formula, space group, system, observed, method, remark, result
gallium phosphide, No. 166, -, "GaP (sphalerite, F-43m): formation enthalpy = -24.4 kcal/mol (298 K, dissociation pressure)", WC, doubtful: it includes the strain energy of another functional's geometry, formation energy per atom -0.28 eV atom⁻¹
Y₂MnVO₆, No. 14, -, -, PBE+U, -, formation energy per atom -3.16 eV atom⁻¹
calcium stannate, No. 99, -, -, LDA, -, relative total energy (Pm3̄m phase taken as zero) -33.93 meV per atom
BaSrZr₂O₆, No. 63, +1.6% isotropic strain within the (001) plane, -, HSE06@PBE, -, calculated band gap E_g 5.22 eV
La2SiGeO7, Cm, -, -, r²SCAN, -, m_e* 0.54 m_e
Bi₂Sb₂SeTe₅, No. 160, -0.75% isotropic strain within the (0001) plane, -, PBE+D3(BJ), -, E_strain 0.801 meV per atom; mean in-plane stress (negative in compression) -0.543 GPa
EuPbTi₂O₆, No. 121, -, -, LDA, doubtful, DOS within ~0.2 eV of E_F 0.575 states/eV per atom; spin polarization near the Fermi level 67.17 %
rock-salt AgCl, Fm-3m, -, volume = 21.33 Å³/atom (diffraction), PBE+D3(BJ), -, average volume per atom 20.9 Å³ per atom
ScAlN₂, No. 141, under 9 GPa, -, PBE, -, enthalpy with the P4/mmm phase taken as zero -63.53 meV per atom
wurtzite gallium arsenide, No. 186, -, GaAs (F-43m): volume = 22.59 Å³/atom (diffraction), GFN1-xTB (tight binding), -, average volume per atom 24.1 Å³ per atom
Sr₂TiMnSe₆, No. 225, -, -, LDA, -, formation energy per atom -1.06 eV atom⁻¹
Cd4SSe3, Cm, -, -, PBEsol, -, formation energy per atom -0.58 eV atom⁻¹